GGA-PBEsol gives TiO2-II (Pbcn, orthorhombic) (ε = +1.6% along [001], all other strain components zero) (remark: without LO-TO splitting) an ω_max(Γ) of 789 cm^-1. Experiment gives unstrained TiO2 (rutile, P42/mnm) a highest zone-centre phonon of 826 cm⁻¹ (Raman).
GGA-PBEsol gives KH2PO3S (Cm, monoclinic) (biaxial ε∥ = +1%, (100) plane) (remark: without LO-TO splitting) an ω_max(Γ) of 2288 cm^-1.
MACE-MPA-0 (machine-learned potential) gives InScN2 (R-3m, rhombohedral) (uniaxially strained by -3% along [0001]) (remark: without LO-TO splitting) an ω_max(Γ) of 506 cm^-1.
GGA-PBE predicts that wurtzite GaP (P63mc) (-1.2% uniaxial strain along [11-20]) (remark: without LO-TO splitting) has an ω_max(Γ) of 356 cm^-1. In experiments on unstrained GaP (zinc blende, F-43m), the highest zone-centre phonon is 367 cm⁻¹ (Raman spectroscopy).
GGA-PBEsol gives Ba2ZrPbO6 (I4/m) (+1.6% biaxial strain in the (001) plane, other dimensions held) (remark: without LO-TO splitting) an ω_max(Γ) of 692 cm^-1.
GGA-PBE gives TlKBr2 (P-3m1, trigonal) (remark: without LO-TO splitting) an ω_max(Γ) of 117 cm^-1.
CHGNet 0.3.0 (machine-learned potential) gives SnSi3Ge4 (Amm2) (-1% biaxial strain in the (001) plane) (remark: without LO-TO splitting) an ω_max(Γ) of 267 cm^-1.
GGA-PBEsol gives InSc2N3 (I4/mmm, tetragonal) (remark: without LO-TO splitting) an ω_max(Γ) of 571 cm^-1.